First-principles data

K3TaSb2O9 (space group P-3m1) by PBE → E_form -1.91 eV/atom
high tridymite (silicon dioxide), uniaxial strain ε = -1.2% along [11-20] by PET-OMAD-S (machine-learned potential) → average volume per atom 17.1 Å³/atom; vs expt.: unstrained SiO2 (P63/mmc): volume 15.23 Å³/atom (diffraction)
LiF (lithium fluoride) (space group Fm-3m), uniaxial strain ε = -0.5% along [001] by HSE06@PBE → calculated min. direct gap 11.06 eV; vs expt.: unstrained LiF (Fm-3m): band gap 13.7 eV (single crystal, optical absorption)
SnGeC14 (space group P-4m2), +0.5% biaxial strain in the (001) plane by RPBE+D3 → E(ε) − E(0) 0.691 meV per atom, mean in-plane stress σ∥ (positive = tensile) 3.199 GPa
W2MoReSe8 (space group Pm) by rev-vdW-DF2 → E_form -0.43 eV/atom
rhombohedral BFO (space group R3c) by LAK → highest spin moment of any atom 4.030 Bohr magnetons; vs expt.: ordered moment 3.75 μB (R3c, for Fe)
Ga2SeS (space group P-6m2) by PBE+D3(BJ) → average volume per atom 23.2 Å³/atom
ZnSn2O5 (space group Cmcm) by PBE (remark: doubtful) → hole effective mass (harmonic mean over directions) 1.273 m_e
GaVO4 (gallium vanadate) (space group Cmmm) by PBE → hole effective mass (harmonic mean over directions) 1.925 m_e
ordered MoS1.5Se0.5 (space group R3m), (0001)-plane biaxial strain: -1% by PBE+D3(BJ) → cell parameter a 3.152 Å, c-axis lattice parameter 36.58 Å, ρ_calc 5.809 g/cm³, mean NN distance 2.415 Å, shortest center-to-vertex distance in the S coordination polyhedron 2.389 Å, maximum distance from S to its first-shell neighbors 2.400 Å
MgCd2ZnTe4 (space group Cm), uniaxial strain ε = -1% along [001] by HSE06@PBE → calculated min. direct gap 1.696 eV
In4TeSeS2 (space group P3m1), (0001)-plane biaxial strain: +1% by PBE+D3(BJ) → cell parameter a 4.079 Å, c-axis lattice parameter 16.52 Å, ρ_calc 5.094 g/cm³, mean NN distance 2.661 Å, shortest center-to-vertex distance in the S coordination polyhedron 2.587 Å, maximum distance from S to its first-shell neighbors 2.589 Å